Computed values

According to MACE-MPA-0 (machine-learned potential), monoclinic FePS3 [#12] (remark: doubtful: it includes the strain energy of another functional's geometry) has a formation energy from the elements of -0.23 eV/atom. As measured, NbSi2 (P6222) has a formation enthalpy of -0.477 eV/atom (298 K). At the r2SCAN+rVV10 level, C40 NbSi2 [#180] (remark: doubtful: it includes the strain energy of another functional's geometry) shows a formation energy from the elements of -0.56 eV/atom. According to r²SCAN, cubic Ta-Ru compound TaRu3 [#221] has a formation energy from the elements of -0.20 eV/atom. At the GGA-PBE level, monoclinic niobium molybdenum oxide (NbMoO4) [#14] shows a formation energy from the elements of -2.04 eV/atom. According to PBE+D3(BJ), an ultrathin sheet of monoclinic ordered Sn0.5Ge0.5Sb2Te4 [#8] (thickness 1 layer) has a formation energy from the elements of -0.07 eV/atom. According to revPBE, tetragonal lanthanum aluminum germanide (LaAlGe) [#109] (remark: doubtful: it includes the strain energy of another functional's geometry) has a formation energy from the elements of -0.70 eV/atom. According to LDA, trigonal ordered Hf0.75Zr0.25Se2 [#164] has a formation energy from the elements of -1.38 eV/atom. According to LDA, monoclinic ordered Al0.5Ga0.5P0.5As0.5 [#8] (remark: doubtful: it includes the strain energy of another functional's geometry) has a formation energy from the elements of -0.41 eV/atom. At the SevenNet-l3i5+D3(BJ) (machine-learned potential) level, Rb2KAsCl5F [I4mm] shows a formation energy from the elements of -1.78 eV/atom. According to GGA-PBEsol, monoclinic yttrium scandium aluminum nitride (YSc2AlN4) [#8] has a formation energy from the elements of -1.72 eV/atom. At the PET-OMat-S (machine-learned potential) level, monoclinic As4Ca2GaLiSr2 [#8] shows a formation energy from the elements of -0.97 eV/atom. According to GGA-PBE, orthorhombic ordered WGe0.5Si1.5 [#38] (remark: doubtful: it includes the strain energy of another functional's geometry) has a formation energy from the elements of -0.19 eV/atom. At the GGA-PBE level, BaFe2S3 [Cmcm] (remark: doubtful) shows a formation energy from the elements of -1.01 eV/atom. According to r2SCAN+rVV10, rhombohedral titanium manganese boride (TiMn2B6) [#166] (remark: doubtful) has a formation energy from the elements of -0.56 eV/atom. At the GGA-PBEsol level, LiIn [Pm-3m] shows a formation energy from the elements of -0.31 eV/atom. According to LAK, HfZrGeSiO8 [I-4] (remark: doubtful: it includes the strain energy of another functional's geometry) has a formation energy from the elements of -3.17 eV/atom. According to GGA-PBE, Li2AgF6 [P42/mnm] (remark: doubtful: it includes the strain energy of another functional's geometry) has a formation energy from the elements of -1.85 eV/atom. According to revPBE, TiTaAl4 [Amm2] (remark: doubtful: it includes the strain energy of another functional's geometry) has a formation energy from the elements of -0.32 eV/atom. According to GGA-PBE, Zr3Mn8Al [P3m1] has a formation energy from the elements of -0.23 eV/atom. Measurements on LiCl (Fm-3m) find a formation enthalpy of -408.3 kJ/mol (at 298 K). According to GGA-PBEsol, hexagonal lithium chloride (LiCl) [#186] (remark: doubtful: it includes the strain energy of another functional's geometry) has a formation energy from the elements of -1.86 eV/atom. According to r²SCAN, tetragonal sodium iron arsenide (NaFeAs) [#129] (remark: doubtful: it includes the strain energy of another functional's geometry) has a formation energy from the elements of -0.20 eV/atom. According to rev-vdW-DF2, orthorhombic cesium platinum selenide (Cs2Pt3Se4) [#69] has a formation energy from the elements of -0.66 eV/atom. According to GGA-PBE, tetragonal Mn-Fe compound MnFe [#123] (remark: doubtful: it includes the strain energy of another functional's geometry) has a formation energy from the elements of 0.08 eV/atom. At the GGA-PBE level, rhombohedral ordered Sr1.5Ca0.5ScRuO6 [#146] shows a formation energy from the elements of -2.49 eV/atom.